crystal, symmetry, case, functional, remark, calculated E_g^dir [eV], measured
ordered Ge0.5Si0.5S2, I-4, uniaxially strained by +3.6% along [110], RPBE, -, 2.466, -
Zn3MgCa2O6, R3, -2% (0001) biaxial strain, HSE06@PBE, -, 3.413, -
CuYF2Cl2, P4mm, -, vdW-DF-cx, -, 1.989, -
chalcopyrite copper gallium disulfide, -, -, TPSS, -, 0.980, "band gap = 2.38 eV (chalcopyrite, 298 K)"
GaAlAsBi, Pmm2, -, PBEsol0, "doubtful: the k-mesh, or the interpolation on it, may be too coarse", 0.590, -
zinc indate (ZnIn2O4), Pnma, uniaxially strained by -1.2% along [100], r2SCAN, -, 1.261, -
MgHfSi2O7, C2, -, HSE06@PBE, -, 6.636, -
hexagonal Ge2Sb2Te5, P-3m1, +1.2% shear strain between [0001] and [1-100], GLLB-SC, -, 0.501, "unstrained Ge2Sb2Te5 (hexagonal, P-3m1): optical gap = 0.5 eV"
Al3PAsSb, P3m1, at the lattice parameters of Ga3PAsSb, r2SCAN0, -, 2.409, -
zinc-blende GaSb, F-43m, -, HSE06, -, 0.273, "band gap = 0.72 eV (sphalerite, at Γ)"
Zn2MgO3, I-4m2, -1.2% (001) biaxial strain, HSE06, -, 3.170, "Zn2MgO3 (alloy, P63mc): band gap = 3.99 eV (film, optical transmission)"
ZnCdSeS, Pmm2, -1% (001) biaxial strain, LDA (VWN), -, 0.612, "Cd0.5Zn0.5S0.5Se0.5 (wurtzite, P63mc): band gap = 2.45 eV (film, 300 K, optical transmission)"
ZrHf2SiO8, P-4m2, external pressure of 1.5 GPa, r2SCANh, -, 3.090, -
In3Al2As5, Cm, "+3% biaxial strain in the (100) plane, other dimensions held", PBE, doubtful: the gap is so narrow that the bands may be crossed or inverted, 0.084, -
Pb2TiSnO6, Pmm2, -, B3LYP, -, 3.482, -
lead(II) sulfide (PbS), -, "atomically thin sheet, at the lattice parameters of SnS", GLLB-SC, -, 2.674, -